Formula, Symmetry, Method, Bulk modulus B [GPa], experimental value
trigonal GeSi3C3Sn, No. 156, GFN1-xTB (tight binding), 140, -
SnSi7, P-4m2, r2SCAN, 88, -
Ba2Hf2N3H3, P-4m2, PET-MAD-S 1.6 (machine-learned potential), 105, -
orthorhombic NbScSr2O6, No. 38, PBEsol, 140, -
InBP2, P-4m2, PBE, 93, -
Be12Hf, I4/mmm, PET-OMat-S (machine-learned potential), 121, -
trigonal AlInN2, No. 156, CHGNet 0.3.0 (machine-learned potential), 163, -
rock-salt SnSe, No. 225, PBE, 49, "SnSe (alpha-SnSe, GeS type, orthorhombic Pnma): bulk modulus = 31.1 GPa (synchrotron powder XRD in DAC)"
rhombohedral Be5Hg2S6Te, No. 160, PET-OMat-S (machine-learned potential), 66, -
tetragonal Co2IrNb, No. 123, MACE-MPA-0 (machine-learned potential), 280, -
Bi2RuFeO6, R3, MACE-MPA-0 (machine-learned potential), 101, -
tetragonal GeSi3, No. 115, WC, 85, -
cubic NiSe, No. 216, LDA, 115, -
Pt, Fm-3m, LDA, 303, bulk modulus = 278 GPa
Zn3Bi2S2Cl8, C2/m, LDA, 52, -
CSi7, P-43m, GFN1-xTB (tight binding), 106, -
Sc2AlY3N6, P2/m, PBEsol, 186, -
CaY6Li, P-6m2, PET-MAD-S 1.6 (machine-learned potential), 31, -
monoclinic Pt2Co4RuPd, No. 10, MACE-MPA-0 (machine-learned potential), 215, -
cubic SrMoO3, Pm-3m, SevenNet-0 (machine-learned potential), 154, -
Si, -, PBE, 88, "bulk modulus = 98 GPa (cubic diamond, 298 K)"
hexagonal TiBaTe3, No. 194, SevenNet-0 (machine-learned potential), 29, -
monoclinic NiCoFe2B2, No. 8, SevenNet-0 (machine-learned potential), 201, -
MoP, P63/mmc, PBEsol, 169, "MoP (WC-type hexagonal, P-6m2): bulk modulus = 213 GPa (powder, 300 K, high-pressure synchrotron XRD)"
beta-Sn3N4, No. 176, SevenNet-0 (machine-learned potential), 103, "Sn3N4 (γ, spinel, Fd-3m): bulk modulus = 149 GPa (equation of state)"
rhombohedral TiZr4N5, No. 166, PET-OMat-S (machine-learned potential), 240, -
cubic CdAuMg2, No. 225, SevenNet-0 (machine-learned potential), 64, -
orthorhombic TaVO2Se2, No. 65, MACE-MPA-0 (machine-learned potential), 76, -
hexagonal Cs3ClBr2, No. 187, PBE, 11, -
cubic Sc2AgAu, No. 225, PBEsol, 105, -
GeSSe, P3m1, PBE+D3(BJ), 39, -
tetragonal Al2Co2Ti, No. 139, PET-OMat-S (machine-learned potential), 134, -